First-principles data

Ba₂O₆SnTi [No. 225]
functional: PBE
calculated band gap: 3.00 eV

Al₃Ga₅Se₈ [No. 156], +1% biaxial strain in the (0001) plane
functional: PBE+D3(BJ)
calculated minimum direct band gap: 1.016 eV

Ti2CoCu [P4/mmm]
functional: PBEsol
net magnetization: 0.10 μ_B/atom

N₂RuZr [No. 166]
functional: PBEsol
volume per atom: 10.4 Å³/atom

Al₄As₃Sb [No. 215]
functional: rSCAN
frequency of the lowest Γ-point optical mode (negative values denote imaginary frequencies): 91.20 1/cm

PbS, atomically thin sheet
functional: PBEsol
electron affinity χ: 2.88 eV

hexagonal AlO₃Y, +4.5% biaxial strain in the (11-20) plane, other dimensions held
functional: vdW-DF-C09
E_strain: 55.40 meV atom⁻¹
average in-plane stress (tensile positive): 15.16 GPa

Hg₂Te₃Zn [No. 5]
functional: PBE
remark: without LO-TO splitting
top zone-centre optical mode: 183 1/cm

AsPSnZn [No. 24], +2% biaxial strain in the (001) plane
functional: PBE
unit cell dimension a: 5.916 angstrom
lattice parameter b: 5.946 angstrom
unit cell dimension c: 11.48 angstrom
density: 4.772 g/cm³
mean nearest-neighbour distance: 2.489 angstrom
minimum distance from As to its nearest neighbors: 2.512 angstrom

NZr [No. 194], +1% uniaxial strain along [0001]
functional: SevenNet-0 (machine-learned potential)
E_strain: 1.614 meV atom⁻¹
σ (uniaxial, tension positive): 4.080 GPa

AsBaIn [No. 109]
functional: PBE
remark: doubtful: it includes the strain energy of another functional's geometry
formation energy per atom: -0.66 eV atom⁻¹

La2PbSiO6 [I4/m]
functional: MACE-MPA-0 (machine-learned potential)
volume per atom: 13.7 Å³/atom

2H delafossite AgInO₂, -1% biaxial strain in the (0001) plane
functional: LDA
remark: without LO-TO splitting
top zone-centre optical mode: 674 1/cm
experimental value: unstrained AgInO2 (3-layer polytype, R-3m): highest zone-centre phonon = 614 cm⁻¹ (powder, Raman)

rutile SnO2 [P42/mnm]
functional: PBE
frequency of the lowest Γ-point optical mode (negative values denote imaginary frequencies): 73.63 1/cm

perovskite CoF₃Rb
functional: PBE
remark: doubtful
DOS near E_F (about ±0.4 eV): 0.770 states/eV per atom

Co₃FeMnNi₃ [No. 166]
functional: PBE
calculated band gap: 0.00 eV

AlAs₄BGa₂ [No. 6], +1.5% uniaxial strain along [100], other dimensions held
functional: PBEsol0
calculated minimum direct band gap: 1.926 eV

NTi [No. 225], at 9 GPa
functional: MS2
bulk modulus: 347 GPa
experimental value: NTi (rock-salt, Fm-3m) at ambient pressure: bulk modulus = 318 GPa

Co₂NiS₂Sn₂ [No. 12], -0.75% biaxial strain in the (001) plane
functional: PBE
distance from Co to its farthest first-shell neighbor: 2.178 angstrom
ε_zz (z normal to the (001) plane): 0.645 %

Mg₂SSe [No. 156], at 10 GPa
functional: PBE
density: 3.496 g/cm³
mean nearest-neighbour distance: 2.421 angstrom
d_avg (Mg site to first-shell neighbours): 2.498 angstrom

CdI2-type MgBr2 [P-3m1]
functional: PBE+D4
bulk modulus: 19 GPa

cubic Br₆K₂Pt, at 2 GPa
functional: r2SCAN
unit cell dimension a: 10.06 angstrom
density: 4.910 g/cm³
mean nearest-neighbour distance: 2.710 angstrom
experimental value: Br6K2Pt (Fm-3m) at ambient pressure: density = 4.54 g/cm³; Br6K2Pt (K2PtCl6 type, Fm-3m) at ambient pressure: a = 10.293 Å

C₂GeSi₂Sn [No. 44], +1% uniaxial strain along [010]
functional: PBEsol
volume per atom: 14.8 Å³/atom

ZrReS4 [P-6m2]
functional: r2SCAN
remark: doubtful
net magnetization: 0.04 μ_B/atom

Mn₂P [No. 189], no spin
functional: LAK
DOS near E_F (about ±0.2 eV): 1.019 states/eV per atom

RbCu4Te3 [P4/mmm]
functional: PET-MAD-S 1.6 (machine-learned potential)
bulk modulus: 38 GPa

GeSnZr₂ [No. 156]
functional: PBE
remark: doubtful
volume per atom: 24.1 Å³/atom

hexagonal diamond Si, +4.5% biaxial strain in the (0001) plane
functional: LDA
remark: doubtful: the gap is so narrow that the bands may be crossed or inverted
calculated band gap: 0.13 eV
experimental value: unstrained Si (4H, P63/mmc): optical gap = 1.2 eV (single crystal)

FeMnPt₂ [No. 47]
functional: PW91
remark: not the ground state
net magnetization: 1.93 μ_B/atom

Cd₃Se₂Te₂Zn [No. 156]
functional: SevenNet-0 (machine-learned potential)
C44: 10.23 GPa
Voigt-Reuss-Hill Poisson ratio ν_VRH: 0.370
longitudinal wave velocity of the polycrystalline aggregate: 3.172 km s⁻¹
polycrystalline shear wave velocity: 1.442 km s⁻¹
Debye temperature from elastic constants: 153.6 K

CaHfNi2C2 [P-4m2]
functional: PBE
DOS near E_F (about ±0.2 eV): 0.524 states/eV per atom

AlCuTi₂ [No. 123]
functional: EAM (force field)
volume per atom: 16.0 Å³/atom